We ran r2SCAN+D3(BJ) on α-Bi₂SeO₅ ((100) biaxial strain, ε = +1.6%) and found that its unit-cell edge length a is 11.20 Å, its b-axis length is 16.53 Å, its length of lattice vector c is 5.568 Å, its density ρ is 7.433 g/cm3, its average nearest-neighbor distance ⟨dNN⟩ is 1.930 Å and its shortest O nearest-neighbour distance is 1.693 Å. Experiment gives Bi2SeO5 (Aem2) a = 11.425, b = 16.244, c = 5.487 Å (293 K, diffraction, on the paper's own axes).
When GaB₂N₂P (I4̄m2) ((110) biaxial strain, ε = -1.5%) is calculated with r2SCAN, the unit-cell edge length a is 2.984 Å, the length of lattice vector c is 12.74 Å, the density ρ is 4.402 g/cm3, the average nearest-neighbor distance ⟨dNN⟩ is 1.771 Å, the shortest B nearest-neighbour distance is 1.706 Å and the longest B–neighbour distance in the first coordination sphere is 1.895 Å.